{"formula": "cubic perovskite BaNbO3", "sg": "Pm-3m", "case": "at 15 GPa", "experiment": "BaNbO3 (Pm-3m) at ambient pressure: volume 13.18 Å³/atom (diffraction)", "xc": "rMS-RPBEl", "volume [Å³ per atom]": 13.0}
{"formula": "GeSe2", "sg": "Pa-3, no. 205", "case": "with the lattice vectors of PbSe2", "experiment": "unstrained GeSe2 (amorphous): optical gap 2.2 eV (optical absorption)", "xc": "LDA", "computed band gap [eV]": 0.39}
{"formula": "ordered In0.5Al0.5Te", "sg": "C2/m, no. 12", "xc": "r2SCAN", "computed band gap [eV]": 1.02}
{"formula": "Mo6GaGe", "sg": "Pm-3, no. 200", "xc": "PBEsol", "volume [Å³ per atom]": 14.8}